Formula & Space group & Case & Functional & Remark & Result & experiment \\
\hline
pyrochlore calcium pyroniobate & - & Nb-site Ta, sublattice concentration 1/8 & PET-OMat-S (machine-learned potential) & - & ΔE_sub -1.27 eV & - \\
ZnCdIn4S8 & F-43m & - & PBEsol+D3 & - & ΔHf -0.75 eV/atom & - \\
FeCo2Ni & P4/mmm & - & WC & doubtful: it includes the strain energy of another functional's geometry & ΔHf -0.03 eV/atom & - \\
cubic pyrochlore yttrium pyrogermanate & - & Ge-site Al, sublattice concentration 1/8 & DFT-PBE & - & unit cell dimension a 10.02 angstrom; average distance from the dopant site to its 6 nearest neighbors 1.941 angstrom; ΔV_atom/V_atom -0.035 % & - \\
full-Heusler NbFe2Al & Fm-3m & W substituting for Nb, 1 in 8 & DFT-PBE & - & unit cell dimension a 5.899 angstrom; average distance from the dopant site to its 8 nearest neighbors 2.522 angstrom; ΔV_atom/V_atom -0.449 % & - \\
LaIr3B2 & P6/mmm & neutral La vacancy, 36-atom cell, from the pure elements & DFT-r2SCAN & - & defect formation enthalpy ΔHf 3.03 eV & - \\
B2 RuZr & - & (110) surface plane, film thickness 11.4 Å & DFT-PBE & - & work function φ 3.74 eV & - \\
ordered Hf0.5Zr0.5O2 & Pc & (010) surface plane, film thickness 15.7 Å & DFT-PBEsol & - & IP 7.32 eV & - \\
ordered Mg0.5Zn0.5O & R3m & (11-20) surface plane, film thickness 8.2 Å & WC & - & IP 5.61 eV & - \\
TiTaSi4 & C2/m & (110) surface, 10.3 Å film & WC & doubtful: it includes the strain energy of another functional's geometry & E_surf 1.96 J m-2 & - \\
WCoCuAl & P4mm & (110) surface plane, film thickness 5.9 Å & DFT-PBEsol & - & E_surf 2.61 J m-2 & - \\
La2LuYO6 & Pm & - & DFT-PBEsol & - & ΔHf -3.50 eV/atom & - \\
HfZrCrN3 & P3m1 & neutral N vacancy (next to 3 Cr and 3 Hf), 36-atom cell, from the pure elements & DFT-PBE & - & defect formation enthalpy ΔHf 1.98 eV & - \\
ZnO & F-43m & - & AM05 & - & V/N 11.8 A^3/atom & ZnO (P63mc): volume 11.90 Å³/atom (293 K, diffraction) \\
Fe3Sn & P6_3/mmc & (0001) surface plane, film thickness 4.3 Å & DFT-r2SCAN & - & work function φ 4.57 eV & - \\
indium monosulfide & P6_3/mmc & 2D sheet, 2 layers thick & PBEsol+D3 & - & CBM depth below vacuum 4.79 eV & - \\
Ca2Sn & Pnma & (001) surface, 4.8 Å film & rev-vdW-DF2 & doubtful: it includes the strain energy of another functional's geometry & E_surf 0.90 J m-2 & - \\
CaMgH4 & P21/m & (100) surface, 17.3 Å film & MACE-MPA-0 (machine-learned potential) & - & E_surf 0.84 J m-2 & - \\
W2MoCrN4 & P-3m1 & - & DFT (LDA) & doubtful & density of electronic states g(E) within roughly 0.4 eV on either side of the Fermi level 0.518 states/eV per atom & - \\
vacancy-ordered double perovskite rubidium hexaiodoplatinate & - & neutral I antisite on the Pt site, cell size N_atoms = 36 & DFT-PBEsol & - & average nearest-neighbor outward relaxation at the defect site 0.313 angstrom; max. displacement of host atoms 0.313 angstrom & - \\
LiBeAs & P4/nmm & (100) surface plane, film thickness 9.4 Å & DFT-PBE & - & computed electronic band gap 1.07 eV & - \\
HfNbC2 & R-3m & (10-10) surface plane, film thickness 4.6 Å & DFT-r2SCAN & - & work function φ 4.21 eV & - \\
Si2GeSn & P3m1 & (11-20) surface, 10.3 Å film, hydrogen-capped & DFT-PBE & - & slab thickness between the outermost non-H nuclei 8.459 angstrom; shortest distance between non-H atoms 2.422 angstrom & - \\
L12 Ni3Fe & - & - & DFT (LDA) & - & density of electronic states g(E) within roughly 0.4 eV on either side of the Fermi level 0.981 states/eV per atom; spin polarisation near the Fermi level -55.51 %; maximum site-projected spin moment 2.813 μB & ordered moment 3.1 μB (single crystal, for Fe, 300 K, atomically ordered, neutron scattering) \\